Computed values

* BaSi2 (space group P6/mmm, #191): PET-OMAD-S (machine-learned potential) shear modulus (Hill average) 16.45 GPa, Young's modulus (Hill average) 44.45 GPa, elastic constant C11 63.66 GPa, elastic constant C12 55.74 GPa, elastic constant C13 30.59 GPa, elastic constant C33 86.65 GPa
* Cu2ClI (space group R-3m, #166): GFN1-xTB (tight binding) shear modulus (Hill average) 24.61 GPa, Young's modulus (Hill average) 66.43 GPa, elastic constant C11 110.1 GPa, elastic constant C12 59.56 GPa, elastic constant C13 57.02 GPa
* ZrHfSi4 (space group F222): PET-OMat-S (machine-learned potential) shear modulus (Hill average) 83.93 GPa, Young's modulus (Hill average) 205.3 GPa
* trigonal Te (space group P3_221, #154): PBE+D3(BJ) shear modulus (Hill average) 24.31 GPa, Young's modulus (Hill average) 59.99 GPa, elastic constant C11 57.46 GPa, elastic constant C12 13.10 GPa, elastic constant C13 33.59 GPa, elastic constant C33 84.04 GPa [experiment: shear modulus = 16.7 GPa (polycrystal, 298 K), Young's modulus = 41.2 GPa (291 K), C11 = 32.8 GPa (trigonal, adiabatic), C12 = 9 GPa (single crystal, 293 K, ultrasonic), C13 = 25 GPa (trigonal, single crystal), C33 = 71.7 GPa (single crystal)]
* CsCl-type TlCl: LDA shear modulus (Hill average) 14.18 GPa, Young's modulus (Hill average) 37.76 GPa, energy relative to the rocksalt structure -24.64 meV/atom, Poisson's ratio (Hill average) 0.331, longitudinal speed of sound in a polycrystal 2.687 km/s [experiment: shear modulus = 9 GPa, Young's modulus = 24 GPa, Poisson's ratio = 0.33, longitudinal speed of sound = 2.276 km/s (CsCl type, 300 K, Hill average from single-crystal constants, ultrasonic pulse)]
* Pb3SnTe4 (space group Cmmm, #65): GFN1-xTB (tight binding) shear modulus (Hill average) 54.16 GPa, Young's modulus (Hill average) 137.6 GPa, Poisson's ratio (Hill average) 0.271, longitudinal speed of sound in a polycrystal 4.373 km/s, transverse speed of sound in a polycrystal 2.452 km/s, elastic Debye temperature 265.0 K
* In2AlPSb2 (space group I-4m2, #119): PET-MAD-S 1.6 (machine-learned potential) shear modulus (Hill average) 24.31 GPa, Young's modulus (Hill average) 62.97 GPa, elastic constant C11 87.95 GPa, elastic constant C12 24.31 GPa, elastic constant C13 40.94 GPa, elastic constant C33 73.03 GPa
* Be3HgS2Se2 (space group R3m, #160): PET-OMat-S (machine-learned potential) shear modulus (Hill average) 35.20 GPa, Young's modulus (Hill average) 89.61 GPa, elastic constant C11 104.7 GPa, elastic constant C12 32.23 GPa, elastic constant C13 41.44 GPa, elastic constant C33 170.0 GPa
* Al2AsP (space group P3m1): LDA shear modulus (Hill average) 42.18 GPa, Young's modulus (Hill average) 108.0 GPa, elastic constant C11 144.7 GPa, elastic constant C12 57.59 GPa, elastic constant C13 42.29 GPa
* TiO2 (space group P4_2/mnm, #136), constrained to the SnO2 lattice: rigid-ion Morse (force field) shear modulus (Hill average) 66.32 GPa, Young's modulus (Hill average) 165.2 GPa, elastic constant C11 185.0 GPa, elastic constant C12 24.24 GPa, elastic constant C13 89.05 GPa, elastic constant C33 244.9 GPa [experiment: unstrained TiO2 (rutile, P42/mnm): shear modulus = 109.48 GPa (single crystal, 298 K, Hill average from single-crystal constants, Brillouin scattering), Young's modulus = 277 GPa]
* Sc2GaAlN4 (space group I4/mmm, #139): PET-MAD-S 1.6 (machine-learned potential) shear modulus (Hill average) 161.2 GPa, Young's modulus (Hill average) 385.5 GPa, highest zone-centre vibration of the computed cell 802.4 cm⁻¹, energy relative to the P4/mmm order -36.70 meV/atom, Poisson's ratio (Hill average) 0.196, longitudinal speed of sound in a polycrystal 9.281 km/s
* Cs2InAlCl6 (space group Fm-3m, #225): PET-OMAD-S (machine-learned potential) shear modulus (Hill average) 9.53 GPa, Young's modulus (Hill average) 25.37 GPa, elastic constant C11 51.22 GPa, elastic constant C12 11.93 GPa, elastic constant C44 5.60 GPa
* Co2PtNi2 (space group R3m, #160): SevenNet-l3i5 (machine-learned potential) shear modulus (Hill average) 75.51 GPa, Young's modulus (Hill average) 195.7 GPa, elastic constant C11 321.3 GPa, elastic constant C12 147.3 GPa, elastic constant C13 76.43 GPa, elastic constant C33 233.3 GPa
* In4Se3S (space group Cm, #8): PET-OMat-S+D3(BJ) (machine-learned potential) shear modulus (Hill average) 15.79 GPa, Young's modulus (Hill average) 39.79 GPa, Poisson's ratio (Hill average) 0.260
* SiC (space group P-6m2, #187), input structure in space group P-6m2: GFN1-xTB (tight binding) shear modulus (Hill average) 34.84 GPa, Young's modulus (Hill average) 91.14 GPa, elastic constant C11 426.8 GPa, elastic constant C12 191.9 GPa, elastic constant C13 4.34 GPa [experiment: SiC (phase not stated): shear modulus = 181 GPa (ceramic, 99.99% pure); SiC (α, P63mc): Young's modulus = 466 GPa (ceramic, sintered, Hexoloy)]
* TaNbB2 (space group R-3m, #166): MACE-MPA-0 (machine-learned potential) shear modulus (Hill average) 191.7 GPa, Young's modulus (Hill average) 470.8 GPa, elastic constant C11 526.5 GPa, elastic constant C12 142.6 GPa, elastic constant C13 193.8 GPa, elastic constant C33 482.2 GPa